When the lithium vanadium selenide Li₂VSe₂ in P4̄m2 (AFM, alternating (001) planes) is calculated with HSE06, the theoretical VBM–CBM gap is 0.00 eV.
When anatase HfO2 in I41/amd is calculated with PBEsol, the B0 is 194 GPa. In experiments on HfO2 (PbCl2 type, Pnma), the bulk modulus is 340 GPa.
When a sheet of BiSbS3 (+1.5% biaxial strain in its plane) is calculated with PBE, the mean NN distance is 2.771 Å, the thickness between the outermost atoms is 6.474 Å, the shortest Sb–X distance (X in the first shell) is 2.707 Å and the first-shell Sb bond distance (max.) is 2.940 Å.
When a sheet of SbAsN2 (+0.75% biaxial strain in its plane) is calculated with revPBE, the ionization potential (IP) is 4.70 eV.
We ran PET-OMat-S (machine-learned potential) on ordered CoSi₀.₂₅Ge₀.₇₅ in Pm and found that its frequency of the lowest Γ-point optical mode (negative values denote imaginary frequencies) is 103.2 1/cm.
We ran PBE on ZrTiV2N4 in P2/m (+1.2% biaxial strain in the (001) plane) (remark: doubtful) and found that its volume is 10.0 Å^3/atom.
When ordered InGa₀.₅Al₀.₅O₃ in P6̄m2 (uniaxially strained by +2.25% along [0001], zero transverse strain) is calculated with SevenNet-0+D3(BJ) (machine-learned potential), the strain energy is 4.798 meV per atom and the uniaxial stress (+ tensile, − compressive) is 5.854 GPa.
We ran PBE+U on the Eu-Rh-Ga compound Eu₄Rh₃Ga₁₆ in P4/mmm and found that its formation energy per atom is -0.50 eV atom⁻¹.
When WTiO4 in Pmn21 (-1% biaxial strain in the (001) plane) is calculated with r2SCAN, the first-shell Ti bond distance (max.) is 2.053 Å and the (001) out-of-plane strain is 1.235 %.
When the Co-Pd compound Co₅Pd in Cm (ferromagnetic) is calculated with r2SCAN, the total magnetic moment per atom is 1.57 Bohr magnetons per atom.
We ran r2SCAN on the sodium zinc bromide Na₂ZnBr₄ in Pnma (-0.75% biaxial strain parallel to (001)) and found that its volume is 29.2 Å^3/atom. In the lab, unstrained Na2ZnBr4 (Pnma) shows a volume of 29.81 Å³/atom (diffraction).
We ran r2SCAN on a sheet of W2Te3S (+3% biaxial strain in its plane) (remark: doubtful) and found that its ionization potential (IP) is 5.28 eV.
We ran PET-OMAD-S (machine-learned potential) on gold in Fm3̄m and found that its volume is 16.9 Å^3/atom. Measurements on it find a volume of 16.88 Å³/atom (293 K, diffraction).
When hafnium orthosilicate in Cmmm (strained +4.5% in shear between [010] and [100]) is calculated with PBEsol, the CBM effective mass is 0.53 m_e.
We ran PBE on HfTaSi4 in F222 and found that its DOS within ~0.2 eV of EF is 0.235 states/eV per atom.
We ran PBEsol on the Ni-Fe compound NiFe in R3̄m and found that its total magnetic moment per atom is 1.55 Bohr magnetons per atom. Experimentally, Fe0.5Ni0.5 (alloy, Fm-3m) has a saturation moment per atom of 1.69 μB (experimental value quoted from Swartzendruber et al.).
When hafnium monosilicide in Cmmm (initial space group Amm2) is calculated with LDA (remark: doubtful: it includes the strain energy of another functional's geometry), the formation energy per atom is -0.51 eV atom⁻¹. Measurements on HfSi (Pnma) find a formation enthalpy of -142 kJ/mol (298 K).
When ordered GeZr₀.₅Ti₀.₅O₃ in R3m is calculated with PBEsol, the mass density is 4.836 g/cc, the mean NN distance is 1.945 Å, the a-axis length is 5.632 Å, the unit-cell parameter c is 14.26 Å and the ⟨d⟩ from the Ge site to its 3 NNs is 1.997 Å.
We ran PET-OMAD-S (machine-learned potential) on a sheet of molybdenum diselenide (biaxial strain ε∥ = +1.5%) and found that its strain energy is 5.849 meV per atom and its avg. in-plane σ2D (tension > 0) is 1.987 N/m.
We ran PET-OMAD-S (machine-learned potential) on the gold silicide Au₂Si in P6₃/mmc (remark: doubtful: it relaxed to a cell whose proportions differ from the given one's by over 8%) and found that its volume is 16.5 Å^3/atom.
When wurtzite-derived zinc silicon nitride is calculated with PBEsol, the CBM effective mass is 0.33 m_e.
When ordered ZnSi₀.₅Ge₀.₅As₂ in Pc is calculated with PBEsol, the formation energy per atom is -0.14 eV atom⁻¹.
When the zinc manganese telluride ZnMnTe₂ in Pmmm (+1.5% biaxial strain parallel to (010)) is calculated with PBEsol, the first-shell Zn bond distance (max.) is 2.879 Å and the (010) out-of-plane strain is -1.199 %.
When Ga2AlAs2Bi in I-4m2 is calculated with PBE, the formation energy per atom is -0.22 eV atom⁻¹.